Calculated properties

We ran r²SCAN on W2Al (space group I4/mcm) and found that its bulk modulus is 247 GPa. When Mg2ZnAs2 (space group P3m1) ((0001) in-plane biaxial strain of -2.25%) is calculated with LDA, the volume is 18.8 Å³/atom. When KAlSi (space group P-6m2) (using the KGaSi cell parameters) is calculated with r2SCAN+D4, the theoretical band gap is 0.41 eV. When MgZn4Se5 (space group I-4) is calculated with PET-OMAD-S (machine-learned potential), the elastic constant C44 is 33.91 GPa, the Poisson's ratio (Hill average) is 0.316, the longitudinal speed of sound in a polycrystal is 4.303 km/s, the transverse speed of sound in a polycrystal is 2.234 km/s and the elastic Debye temperature is 261.4 K. We ran TASK on BeMn3Se4 (space group Cm) and found that its largest spin moment on one atom is 4.335 μB. When Ca3Sn2PbSe6 (space group C2/m) is calculated with PBEsol, the shear modulus (Hill average) is 29.64 GPa, the Young's modulus (Hill average) is 75.11 GPa, the highest zone-centre vibration of the computed cell is 177.0 cm⁻¹, the energy of mixing from CaPbSe2 and CaSnSe2 in the P4/mmm structure is 0.477 meV/atom, the Poisson's ratio (Hill average) is 0.267 and the longitudinal speed of sound in a polycrystal is 4.132 km/s. When In7P2As3Sb2 (space group R3m) is calculated with optB86b-vdW (remark: doubtful: it includes the strain energy of another functional's geometry), the energy of formation is -0.11 eV/atom. When Ga2O3 (space group Pnma) is calculated with HISS (remark: doubtful: the cells may differ in a second way, such as a distortion that only some of them made, so their differences needn't come from the stated change), the theoretical band gap is 4.45 eV. Experiment gives Ga2O3 (beta, monoclinic, C2/m) a band gap of 4.71 eV (single crystal, optical transmission). We ran Stillinger-Weber (force field) on ordered Hg0.75Zn0.25Se0.5Te0.5 (space group R3m) and found that its shear modulus (Hill average) is 16.79 GPa, its Young's modulus (Hill average) is 45.17 GPa, its elastic constant C11 is 68.54 GPa, its elastic constant C12 is 36.46 GPa, its elastic constant C13 is 36.74 GPa and its elastic constant C33 is 83.10 GPa. We ran HSE06 on CsPbAlCl6 (space group P312) and found that its theoretical smallest direct gap is 5.180 eV. We ran HSE06 on PbZn3S2Se2 (space group Cmm2) and found that its volume is 24.2 Å³/atom. When BaMoN2 (space group P4/nmm) (on the lattice of BaSnN2) is calculated with PBEsol, the density of states within about 0.2 eV of the Fermi level is 0.883 states/eV per atom. We ran HSE06 on GaAlNP (space group Pmc21) (at a pressure of 3 GPa) and found that its theoretical band gap is 1.13 eV. We ran HSE06 on InGa6P7 (space group R3m) ((0001) in-plane biaxial strain of -1%) and found that its volume is 20.8 Å³/atom. When phi-AgIn2 (space group I4/mcm) is calculated with HSE06, the volume is 22.7 Å³/atom. Experiment gives it a volume of 22.17 Å³/atom (diffraction). When ZrIr2In (space group P4/mmm) is calculated with vdW-DF3-opt1, the volume is 17.0 Å³/atom. We ran MACE-MPA-0+D3(BJ) (machine-learned potential) on ordered In0.2Ga0.6Al0.2As0.4Sb0.6 (space group Cm) and found that its bulk modulus is 56 GPa. We ran LDA on TiNbCo2NiAl (space group C2/m) and found that its density of states within about 0.4 eV of the Fermi level is 0.969 states/eV per atom. When Cd3Hg3S4Te2 (space group P3m1) is calculated with PBEsol, the elastic constant C44 is 12.08 GPa, the Poisson's ratio (Hill average) is 0.371, the longitudinal speed of sound in a polycrystal is 3.292 km/s, the transverse speed of sound in a polycrystal is 1.489 km/s and the elastic Debye temperature is 164.8 K. When AgMnInS3 (space group P1) ((001) in-plane biaxial strain of +1%) is calculated with HSE06, the net moment is 0.00 μB/atom. When Cs2CaMgF6 (space group Fm-3m) is calculated with r²SCAN (remark: without LO-TO splitting), the top optical phonon is 425 cm-1. When ZrTaRh2 (space group P4/mmm) is calculated with rev-vdW-DF2, the density of states within about 0.2 eV of the Fermi level is 0.829 states/eV per atom and the mean Fermi velocity is 3.355 10⁵ m/s. When Mo2IrNi (space group Cmmm) is calculated with MACE-MPA-0 (machine-learned potential) (remark: without LO-TO splitting), the top optical phonon is 193 cm-1. When RhCu2Al (space group I4/mmm) is calculated with HSE06 (remark: without LO-TO splitting), the top optical phonon is 279 cm-1.